## PbSnTe2 [P4/mmm, No. 123], (1 1 0) face, slab thickness = 16.2 Å
HSE06@PBE results
theoretical E_g^dir: 0.689 eV

## SrZrO2 [R3m]
HSE06@PBE results
theoretical E_g^dir: 1.212 eV

## zincblende GaP, (1 1 0) face, slab thickness = 13.5 Å
rSCAN results
theoretical E_g^dir: 1.990 eV
experiment: bulk GaP (F-43m): smallest direct gap 2.88 eV

## In2O3 [Pbcn, No. 60]
HSE06@PBE results
theoretical E_g^dir: 2.160 eV
experiment: In2O3 (cubic, Ia-3): band gap 2.8 eV (direct)

## B2 KCl [Pm-3m], (110) surface, 10.6 Å film
PBE0@PBE results
theoretical E_g^dir: 6.246 eV
experiment: bulk KCl (Fm-3m): band gap 8.5 eV

## ScB2N3 [C2/m, No. 12], (1 1 0) face, slab thickness = 7.6 Å
DFT (PBE) results
theoretical E_g^dir: 2.231 eV

## beta-PbF2, (1 1 1) face, slab thickness = 3.4 Å
HSE06@PBE results
theoretical E_g^dir: 5.835 eV
experiment: bulk PbF2 (Fm-3m): band gap 5.84 eV (298 K, reflectance)

## double perovskite Ba2YTaO6 [Fm-3m, No. 225], (1 1 0) face, slab thickness = 8.9 Å
PBE0@PBE results
theoretical E_g^dir: 4.447 eV
experiment: bulk Ba2YTaO6 (Fm-3m): band gap 4.6 eV (powder, diffuse reflectance)